Computed values

formula, space group, case, theory, remark, result, observed
SrMgCu2Zn2, P-3m1, "(11-20) surface, 8.6 Å film", r²SCAN+D4, doubtful: it includes the strain energy of another functional's geometry, surface energy γ 1.1 J/m², -
Hf2ZrTiN4, P3m1, -, DFT-r2SCAN, -, atomic volume 11 Å³/atom, -
Sn3O4, P21/c, -, mBEEF, -, calculated widest gap in the density of states around EF 2.147 eV; calculated occupied-unoccupied gap 2.147 eV, "Sn3O4 (P21/c): band gap = 2.46 eV (powder, nanostructure, UV-vis diffuse reflectance)"
wurtzite InAs, P63mc, "Bi replacing In (Bi_In), site fraction 1/18", DFT-HSE06, -, calculated widest gap in the density of states around EF 0.365 eV; calculated occupied-unoccupied gap 0.365 eV; maximum atom-resolved spin moment 0.000 μ_B, "InAs (wurtzite, P63mc): band gap = 0.44 eV (nanostructure, 300 K, polarized photocurrent spectroscopy)"
NbMo2ReS8, Pmm2, "As replacing S (As_S) (next to 1 Mo and 2 Re), site fraction 1/16", HSE06+D3(BJ), -, substitutional energy 0.2 eV, -
TiTe, P4/nmm, "sheet, 1 layer", HSE06+D3(BJ), -, calculated energy band gap 0.0 eV, -
SrLa2Bi9, P4/mmm, "neutral La self-interstitial (La_i), 24-atom supercell", DFT-r2SCAN, doubtful, DOS within ~0.4 eV of EF 0.445 states/eV per atom, -
Co4AgAl5, P4/mmm, "(110) surface, 8.0 Å film", DFT (LDA), -, vacuum work function 4.9 eV, -
Rb2ReCl6, Fm-3m, -, LDA (VWN), not the ground state, maximum atom-resolved spin moment 1.866 μ_B, -
tetragonal MnN, -, "Zn replacing Mn (Zn_Mn), site fraction 1/16", DFT-HSE06, -, substitutional energy 1.4 eV, -
Cd3Zn3SSe5, P3m1, "Ga replacing Cd (Ga_Cd) (site 3 of 3), site fraction 1/9", DFT-r2SCAN, -, lattice constant a 4.125 Å; c lattice constant 20.43 Å; average distance from the dopant site to its 4 nearest neighbors 2.462 Å; volumetric strain based on volume per atom -0.340 %, -
ordered Zn0.5Hg0.5S0.5Se0.5, Cc, -, DFT-r2SCAN, -, hole effective mass (harmonic mean over directions) 0.193 m0, -
CaAgGa4, C2/m, "(110) surface, 15.3 Å slab", DFT (LDA), -, DOS within ~0.2 eV of EF 0.373 states/eV per atom, -
BaCaCdAs2, Cmc21, -, DFT-HSE06, -, lattice constant a 4.463 Å; unit-cell edge length b 17.83 Å; c lattice constant 7.173 Å; density ρ 5.116 g/cm3; average nearest-neighbor distance ⟨dNN⟩ 2.892 Å; shortest interatomic distance d_min 2.696 Å, -
CsGeO6I, P312, "neutral I self-interstitial (I_i), 27-atom cell, μi = μi(pure element)", DFT-r2SCAN, -, energy of formation 2.5 eV, -
MgSc2Hf, P4/mmm, "(110) surface, 11.3 Å slab", DFT-r2SCAN, -, DOS within ~0.2 eV of EF 1.256 states/eV per atom, -